Crystal; Space group; System; Theory; Work function [eV]; experiment
HfTiSi₂ (110) surface; No. 26; t_film = 9.0 Å; DFT-PBEsol; 3.43; -
MoSnSi; P3212; (0001) surface, 7.0 Å film; vdW-DF-cx; 4.20; -
PdGa2Al2Ge; R3m; (11-20) surface, 4.3 Å film; DFT-PBEsol; 4.59; -
Td-WTe₂; -; two-dimensional (2D) nanosheet, 1 monolayer; DFT (LDA); 4.57; WTe2 (Pmn21): work function = 4.9 eV ((001) face, laser ARPES)